First-principles data

Crystal & Space group & Case & Theory & Result & observed \\
\hline
hexagonal CoCuSn2 & P-6m2 & - & PET-OMat-S (machine-learned potential) & lowest q = 0 optical phonon frequency ν_opt (minus sign if imaginary) 72.39 cm-1 & - \\
Mo5B2Si & I4/mcm & -1.2% biaxial strain in the (001) plane & r2SCAN & atomic volume 12.4 Å³ per atom & unstrained Mo5B2Si (I4/mcm): volume 12.47 Å³/atom (diffraction) \\